Computed values

Q: What does PBEsol give for trigonal ordered Sc4.5Al1.5N (P-3m1, #164) ((0001) in-plane biaxial strain of +3%)?
A: The volume is 19.0 Å³/atom.

Task: estimate the PBEsol result for monoclinic Bi5Sn2Ba4 (P2/m, #10).
Answer: volume 36.5 Å³/atom

Task: estimate the PET-OMAD-S (machine-learned potential) result for triclinic Fe4Sb4Se3S (P1, #1) (under 10 GPa pressure).
Answer: volume 16.0 Å³/atom

Measurements on unstrained C6H7N3O3 (P21/c) find a volume of 9.46 Å³/atom (173 K, diffraction).
Task: estimate the PET-OMat-S+D3(BJ) (machine-learned potential) result for monoclinic C6H7N3O3 (P2_1/c, #14) ((001) in-plane biaxial strain of +0.8%).
Answer: volume 9.4 Å³/atom

Experimentally, AlSb (F-43m) has a volume of 28.86 Å³/atom (diffraction).
Task: estimate the PET-OMAD-S (machine-learned potential) result for rhombohedral aluminum antimonide (R-3m, #166).
Answer: volume 22.2 Å³/atom

Q: What does rev-vdW-DF2 give for trigonal Sb3Ga3N5As (P3m1, #156) (under 1 GPa pressure)?
A: The volume is 17.1 Å³/atom.

Experiment gives unstrained ScF3 (Pm-3m) a volume of 16.15 Å³/atom (300 K, diffraction).
Q: What does PBEsol give for ScF3 (Pm-3m) (-2% uniaxial strain along [110])?
A: The volume is 16.2 Å³/atom.

Task: estimate the Stillinger-Weber (force field) result for trigonal Zn4Cd2S5Se (P3m1, #156).
Answer: volume 21.8 Å³/atom

Measurements on unstrained ZnCu (Pm-3m) find a volume of 12.77 Å³/atom (diffraction).
Q: What does LDA give for B2 ZnCu ((111) in-plane biaxial strain of -1.5%)?
A: The volume is 11.5 Å³/atom.

Measurements on C10H2Cl2O2S2 (P21/c) find a volume of 14.55 Å³/atom (100 K, diffraction).
Q: What does r²SCAN+D3(BJ) give for monoclinic C10H2Cl2O2S2 (P2_1/c, #14)?
A: The volume is 13.9 Å³/atom.

Q: What does r2SCAN give for tetragonal NiZnN (P4/mmm, #123)?
A: The volume is 11.0 Å³/atom.

Task: estimate the PET-OMat-S (machine-learned potential) result for orthorhombic NiCdO2 (Pmmm, #47).
Answer: volume 11.8 Å³/atom

Q: What does r2SCAN give for PtNi3S6 (R-3) (R-3 order with 12% unlike pairs)?
A: The volume is 15.5 Å³/atom.

Q: What does r2SCAN give for CoCuAl6 (P-6m2)?
A: The volume is 14.4 Å³/atom.

Q: What does LDA give for rhombohedral C6H18B3Cl6N3Ge3 (R3c, #161)?
A: The volume is 12.0 Å³/atom.

Task: estimate the r²SCAN+rVV10 result for monoclinic Pd2HfSe6 (C2/m, #12).
Answer: volume 23.2 Å³/atom

As measured, unstrained As2O3 (P21/c) has a volume of 15.41 Å³/atom (diffraction).
Task: estimate the r²SCAN+D3(BJ) result for rhombohedral arsenic trioxide (R3m, #160) (-3% [1-100] uniaxial strain).
Answer: volume 17.8 Å³/atom

Task: estimate the LDA result for monoclinic Cr2Mg2O7 (C2/m, #12) (parallel magnetic moments).
Answer: volume 11.4 Å³/atom

In the lab, unstrained CuScO2 (P63/mmc) shows a volume of 12.74 Å³/atom (290 K, diffraction).
Task: estimate the PBEsol result for 2H-CuScO2 (P6_3/mmc, #194) (+1.5% [0001] uniaxial strain).
Answer: volume 12.7 Å³/atom

Q: What does HSE06 give for tetragonal CsBH2F2 (P-4m2, #115) (Pmm2-type order, 0% pairs of dissimilar atoms)?
A: The volume is 18.5 Å³/atom.

Q: What does r²SCAN+D3(BJ) give for monoclinic bismuth diselenide (C2/m, #12) ((001) in-plane biaxial strain of +0.75%)?
A: The volume is 28.1 Å³/atom.

Q: What does PBEsol give for Sr3Cd2O5 (Immm)?
A: The volume is 15.9 Å³/atom.

Task: estimate the PET-MAD-S 1.6 (machine-learned potential) result for monoclinic Zr5AlC6 (C2/m, #12).
Answer: volume 12.7 Å³/atom

Task: estimate the MACE-MPA-0 (machine-learned potential) result for Ti3MoCN (Amm2).
Answer: volume 12.5 Å³/atom